Computed values

Within AM05, the point defect V_Mg^{0} (site 4 of 8) in ordered MgS0.875Se0.125 (space group P3m1, No. 156) (48-atom cell, from the pure elements) (remark: doubtful: it includes the strain energy of another functional's geometry) is found to have a defect formation energy of 6.1 eV.

Within PBE, the (11-20) surface of InGaAlAs3 (space group P3m1) (4.2 Å film) is found to have an ionization energy of 5.3 eV.

Within SevenNet-l3i5 (machine-learned potential), HgLi3 (space group Fm-3m) is found to have a volume of 18 Å^3/atom. As measured, HgLi3 (Fm-3m) has a volume of 17.65 Å³/atom (diffraction).

TaZrCu (space group I4mm, No. 107) was studied in PBEsol, where its lattice parameter a equals 2.881 angstrom, its cell length c equals 12.23 angstrom, its density equals 10.99 g/cm³, its nearest-neighbor distance averaged over all atoms equals 2.766 angstrom and its minimum atomic pair distance r_min equals 2.719 angstrom.